First-principles data

At the DFT-PBE level, SrScCuS3 (Cmcm, #63) (remark: doubtful: it includes the strain energy of another functional's geometry) shows a formation energy from the elements of -1.6 eV per atom.

At the MACE-MPA-0 (machine-learned potential) level, MoO2 (P42/mnm, #136) (on the lattice of PbO2) (remark: without LO-TO splitting) shows a top zone-centre optical mode of 327 cm-1. Experiment gives MoO2 (monoclinic, P21/c) a highest zone-centre phonon of 740 cm⁻¹ (film, Raman spectroscopy).

According to DFT-PBEsol, Co3Pd (Imm2, #44) (-3% uniaxial strain along [100]) has a lattice parameter along the a axis of 2.491 Å, a b of 8.242 Å, a c of 4.444 Å, a ρ_calc of 10.31 g/cc, a mean nearest-neighbour (NN) spacing of 2.478 Å and a shortest Pd–X distance (X in the first shell) of 2.491 Å.

According to DFT-PBEsol, Mg3STe2 (P3m1, #156) has a harmonic average of the effective mass of holes over crystal directions of 0.440 m_e, a Hill shear modulus of 12.91 GPa, a polycrystalline Young's modulus (Hill) of 35.03 GPa, an elastic modulus C11 of 61.51 GPa and an elastic modulus C12 of 30.73 GPa.

According to LDA (VWN), GeTe2 (P42/mnm, #136) has a theoretical electronic band gap of 0.0 eV. Experiment gives GeTe2 (phase not stated) an optical gap of 0.81 eV (film, annealed at 160 °C, partly crystallised, Tauc plot).

At the DFT-PBEsol level, PtNi3Al4 (R3, #146) shows a wavenumber of the lowest-lying optical phonon at the Brillouin zone centre (negative if imaginary) of 135.1 cm-1.

According to DFT-PBEsol, Ti3Ni3Ga2B (Amm2, #38) (+1% biaxial strain in the (001) plane) has an average volume per atom of 13 Å3/atom.

According to DFT-PBE, PtPdTi2Ge4 (Pm, #6) has an average volume per atom of 17 Å3/atom.